DFT results

Ru2IrO7 in P21212 by r²SCAN+rVV10 → E_form -1.1 eV/atom
Al2SrBa2N4 in Pna2_1 by r2SCAN → density 5.11 g/cm³, E_hull (compound itself excluded from the hull) 8 meV/atom, cohesive energy 4.72 eV/atom
ZrSrBaO4 in P-31m by r2SCAN → density 5.40 g/cm³, E_hull (compound itself excluded from the hull) 292 meV/atom, cohesive energy 6.11 eV/atom
VO2F in P3_1 by r2SCAN → magnetization M 0.0 Bohr magnetons per atom
GaB in Im-3 by r2SCAN → E_form 0.2 eV/atom
RhSbTeO6 in P2_1/c by r²SCAN+rVV10 → V/N 12 Å3/atom
V5SiO12 in P2/m by r²SCAN+U → magnetization M 0.0 Bohr magnetons per atom
Nb3YO6 in P-62m by HSE06 → calculated lowest direct bandgap 2.25 eV
MnV6Ta3Si2 in P3m1 by r2SCAN → E_form -0.3 eV/atom
Pt2NiScLa2C4 in P4/mmm by r2SCAN → E_form -0.3 eV/atom
Hf3ScN5 in P6_3/mmc by r2SCAN → calculated lowest direct bandgap 1.96 eV
alpha-GeSe in Pnma by HSE06 → calculated lowest direct bandgap 0.37 eV, calculated electronic band gap E_g with SOC included 0.31 eV [lab value: smallest direct gap = 1.21 eV (orthorhombic layered, 300 K, photoreflectance), band gap = 1.1 eV (orthorhombic, indirect)]